Simulation summary

Compound; Space group; Case; Functional; Remark; Result; experimental value
RuIrO₄; P4̄2₁m; (100) face, d_slab = 8.9 Å; DFT-PBEsol; -; work function φ 5.85 eV; -
In₂SbCl; P6̄m2; sheet, thickness of 2 layers; hybrid DFT (HSE06); -; computed bandgap 0.00 eV; -
2H-MoTe₂; -; sheet, thickness of 3 layers; rev-vdW-DF2; doubtful; hole eff. mass (directional harmonic avg.) 1.962 mₑ; -
CsCl-type CoFe; -; (110) face, d_slab = 9.9 Å; DFT-PBEsol; -; magnetization M 2.24 μB/atom; -
In₂PAs; P3m1; neutral interstitial In (Inᵢ), cell size N_atoms = 32; DFT-PBE; -; computed energy gap between occupied and unoccupied states 0.000 eV; -
karrooite (MgTi2O5); Cmcm; -; DFT-PBEsol; -; computed minimum direct band gap 2.758 eV; band gap = 3.6 eV (298 K)
GaAlN₂; P3m1; (112̄0) face, d_slab = 7.8 Å; DFT (LDA); -; "mean nearest-neighbor separation 1.850 Å; extent of the slab's atomic coordinates along the surface normal 6.358 Å; shortest interatomic distance 1.770 Å"; -
Ge3SSeTe; Cm; (010) surface, 4.0 Å film; HSE06@PBE; -; EA 3.87 eV; -
CdZnTe₂; R3m; neutral Te monovacancy (V_Te) (next to 3 Cd and 1 Zn), pure-element reservoirs, 28-atom supercell; DFT-PBE; -; defect formation enthalpy ΔH_f 1.99 eV; -
MgCd₂Zn₃O₆; P31m; -; WC; -; hole eff. mass (directional harmonic avg.) 0.364 mₑ; -
Cd3STe2; Cm; -; DFT (r2SCAN); -; "cell parameter a 19.43 Å; b-axis lattice constant 4.483 Å; c-axis lattice parameter 8.987 Å; volumetric mass density 5.448 g/cm³; mean nearest-neighbor separation 2.669 Å; conventional unit cell angle β 103.4 degrees"; -
CdZn₃O₄; P3m1; neutral Cd monovacancy (V_Cd) (site 2 of 2), cell size N_atoms = 48; DFT (r2SCAN); doubtful: the moment doesn't fit the electron count, so bands are partly filled on this k-mesh; "computed largest energy gap near the Fermi level 0.392 eV; computed energy gap between occupied and unoccupied states 0.000 eV"; CdZn3O4 (alloy, P63mc): band gap = 2.46 eV (film, near-band-edge luminescence)
IrS₂; Pnma; -; DFT-PBEsol; -; "cell parameter a 19.72 Å; b-axis lattice constant 3.575 Å; c-axis lattice parameter 5.604 Å"; a = 19.791, b = 3.567, c = 5.624 Å (diffraction, on the paper's own axes)
Pb₂SSe; R3̄m; neutral Pb on the Se site (Pb_Se), pure-element reservoirs, 52-atom supercell; SevenNet-l3i5 (machine-learned potential); -; defect formation enthalpy ΔH_f 2.35 eV; -
monoclinic AlNbO4; C2/m; (100) surface, 5.8 Å film; vdW-DF-cx; -; IP 7.52 eV; -
w-InN; -; (101̄0) face, d_slab = 12.3 Å; DFT-PBE; doubtful: it includes the strain energy of another functional's geometry; E_surf 1.29 J m⁻²; -
Mo₃VS₈; Imm2; -; PBE+D3(BJ); -; "cell parameter a 3.148 Å; b-axis lattice constant 23.72 Å; c-axis lattice parameter 5.458 Å"; -
Si₂CGe; P3m1; (112̄0) face, d_slab = 3.4 Å; WC; -; E_surf 0.58 J m⁻²; -
VGeO₄; Cmmm; (010) face, d_slab = 9.7 Å; DFT-PBEsol; -; magnetization M 0.16 μB/atom; -
wurtzite SiGe; -; (112̄0) face, 7.9 Å thick hydrogen-passivated film; HSE06@PBE; -; EA 2.84 eV; -
t-ZrO₂; -; (100) face, d_slab = 7.2 Å; DFT-PBE; -; EA 2.47 eV; ZrO2 (phase not stated): electron affinity = 2.5 eV
InAlS₃; R32; -; PBE+D3; -; average electron effective mass 0.14 mₑ; -
W3Ti5Si6Ge2; Pmm2; -; optB86b-vdW; doubtful: it includes the strain energy of another functional's geometry; formation energy -0.31 eV atom⁻¹; -
SnGeTiSiO₈; Imm2; N on the O site (N_O) (next to 1 Ge, 1 Si and 1 Ti), 1 of 24 replaced; DFT (r2SCAN); doubtful: it includes the strain energy of another functional's geometry; substitutional energy 4.51 eV; -